DFT results

[rigid-ion Morse (force field)] rutile SnO2 (P42/mnm, tetragonal), +1% (110) biaxial strain: average volume per atom = 12.2 Å^3/atom; vs experimental value: unstrained SnO2 (P42/mnm): volume = 11.91 Å³/atom (diffraction)